We ran PET-MAD-S 1.6 (machine-learned potential) on AgHg2GaSe2S2 (No. 8) (remark: without LO-TO splitting) and found that its highest Γ-point phonon frequency is 332 cm^-1.

We ran HSE06+D3(BJ) on ZrPtSe3Te (No. 156) (remark: without LO-TO splitting) and found that its highest Γ-point phonon frequency is 269 cm^-1.

When MnAg2AuS4 (No. 121) ((001)-plane biaxial strain: -0.5%) is calculated with MACE-MPA-0 (machine-learned potential) (remark: without LO-TO splitting), the highest Γ-point phonon frequency is 347 cm^-1.

When 2H-CuAlO2 (P63/mmc) (-4.5% uniaxial strain along [1-100]) is calculated with PBEsol (remark: without LO-TO splitting), the highest Γ-point phonon frequency is 862 cm^-1. When unstrained CuAlO2 (delafossite, R-3m) is measured, the highest zone-centre phonon is 767 cm⁻¹ (powder, Raman spectroscopy).

When Ta2PdSb3 (No. 115) is calculated with PET-OMAD-S (machine-learned potential) (remark: without LO-TO splitting), the highest Γ-point phonon frequency is 211 cm^-1.

We ran MACE-MPA-0 (machine-learned potential) on Ba2BiNbO6 (No. 12) (remark: without LO-TO splitting) and found that its highest Γ-point phonon frequency is 704 cm^-1.

We ran HSE06 on TaFePtPd (No. 119) (remark: without LO-TO splitting) and found that its highest Γ-point phonon frequency is 196 cm^-1.

When Ge4As7N (No. 146) (at the lattice parameters of Si4As7N) is calculated with r2SCAN (remark: without LO-TO splitting), the highest Γ-point phonon frequency is 493 cm^-1.